Simulation summary

(11-20) SnMgCS surface (space group R3m, No. 160), 5.7 Å thick by PBEsol → E_vac − E_VBM 3.55 eV
(0001) corundum-type Ga2O3 surface, 4.5 Å thick by PBE0@PBE → E_vac − E_VBM 7.84 eV
(0 1 0) AlGa3As2P2 surface (space group Cm, No. 8), 9.8 Å thick by optB88-vdW → E_vac − E_VBM 5.41 eV
SrCaTe2 (space group P4/mmm), (110) surface, 16.2 Å film by r2SCAN → E_vac − E_VBM 4.75 eV
lead tin iodide (PbSnI6) (space group R3, No. 146), 2D sheet, 2L by r²SCAN+D3(BJ) → E_vac − E_VBM 6.39 eV
(11-20) Sn2SiC surface (space group R3m, No. 160), 3.8 Å thick by r2SCAN → E_vac − E_VBM 4.61 eV
Al3P2As (space group Imm2), (010) surface, 17.6 Å film by TPSS → E_vac − E_VBM 5.55 eV
Sr2MgB2S6 (space group C2/m), (100) surface, 14.5 Å film by HSE06@PBE → E_vac − E_VBM 5.12 eV
tetragonal BiOCl (space group P4/nmm, No. 129), 2D sheet, 1-layer by revTPSS → E_vac − E_VBM 7.48 eV
rutile TiO2 (space group P42/mnm), (001) surface, 4.5 Å film by PBE → E_vac − E_VBM 5.43 eV [measured: ionisation energy = 7.36 eV (single crystal, (001) face, photoelectron spectroscopy)]
cesium palladium fluoride (Cs2PdF6) (space group Fm-3m, No. 225), (1 1 0) slab, 12.6 Å thick by PBE → E_vac − E_VBM 7.06 eV
zirconium oxide (ZrO2) (space group P42/nmc, No. 137), (1 0 0) slab, 3.6 Å thick by PBEsol → E_vac − E_VBM 6.14 eV
BiSbSeTe2 (space group C2/m, No. 12), 2D sheet, 1-layer by HSE06@PBE → E_vac − E_VBM 5.26 eV
(0 0 1) rocksalt NaF surface, 4.7 Å thick by HSE06@PBE → E_vac − E_VBM 8.60 eV
PbGeS3, neutral Pb vacancy in a sheet, 20-atom cell by HSE06 (remark: doubtful) → E_vac − E_VBM 6.87 eV
BiSnSbS4 (space group R3m, No. 160), 2D sheet, 2L by LDA (remark: doubtful) → E_vac − E_VBM 5.87 eV